Calculations on PbSnSTe (C2/m) with r2SCAN meta-GGA (remark: doubtful: the gap is so narrow that the bands may be inverted) yield a hole effective mass m_h* harmonically averaged over directions of 0.081 m0. Calculations on ordered In₀.₇₅Ga₀.₂₅As₀.₇₅Sb₀.₂₅ (Pm) with r2SCAN meta-GGA yield a lowest zone-center optical phonon frequency (negative if imaginary) of 36.12 cm^-1. With PET-OMAD-S (machine-learned potential), we obtain for ZnAl2Se4 (I-4) a cell volume per atom of 23.5 Å^3/atom. As measured, it has a volume of 23.58 Å³/atom (diffraction). With GFN1-xTB (tight binding), we obtain for PbSi₇C₈ (R3m) a hole effective mass m_h* harmonically averaged over directions of 1.581 m0. With r²SCAN+D4, we obtain for CsCuSe (Cmcm) (uniaxial strain ε = +2.4% along [100]) (remark: without LO-TO splitting) a top zone-centre optical mode of 336 cm^-1. With MS-PBEl, we obtain for MgNi₂In (P6₃/mmc) a calculated band gap E_g of 0.00 eV. With SCAN0, we obtain for ordered Cd₀.₂Zn₀.₈S₀.₄Te₀.₆ (R3m) (biaxially strained by +1.6% in the (101̄0) plane) a calculated minimum direct energy gap of 2.010 eV. With Stillinger-Weber (force field), we obtain for Cd3Hg2Te5 (Imm2) a cell volume per atom of 33.9 Å^3/atom. Calculations on Ga₄BAs₃Sb₂ (Cm) with r2SCAN meta-GGA yield a formation enthalpy of -0.21 eV atom⁻¹. Calculations on ZrAgGa2 (P4/mmm) (at 6 GPa) with HSE06 hybrid DFT yield a calculated band gap E_g of 0.00 eV. Calculations on Nb4AuGaC2 (P-6m2) with r2SCAN meta-GGA yield a calculated density of 9.336 g cm⁻³, an average nearest-neighbor distance of 2.350 Å, a unit-cell parameter a of 3.160 Å, a unit cell dimension c of 13.62 Å and a mean bond length between the Ga site and its 12 nearest neighbours of 2.996 Å. With PET-MAD-S 1.6 (machine-learned potential), we obtain for In₄Ga₂P₃Bi₃ (Pmm2) a formation enthalpy of -0.16 eV atom⁻¹. With r²SCAN+D3(BJ), we obtain for ordered Cs₀.₅Rb₀.₅KSe (P4mm) an average electron effective mass of 0.30 m0. With DD-r²SCANH, we obtain for lanthanum orthovanadate (LaVO₄) (Pban) a calculated band gap E_g of 4.59 eV. Measurements on LaVO4 (P21/c) find an optical gap of 3.4 eV (roughly, from a Tauc plot that assumes an indirect gap, at room temperature, by diffuse reflectance, on a polycrystal). Calculations on Pb4CdS3Se2 (I4mm) with DFT (PBEsol) yield a cell volume per atom of 25.7 Å^3/atom. Calculations on 3C-carborundum (F4̄3m) (biaxially strained by +1.5% in the (111) plane) with r2SCAN meta-GGA (remark: without LO-TO splitting) yield a top zone-centre optical mode of 791 cm^-1. In experiments on unstrained SiC (3C (zinc blende), F-43m), the highest zone-centre phonon is 797.5 cm⁻¹ (292 K, FTIR reflectance).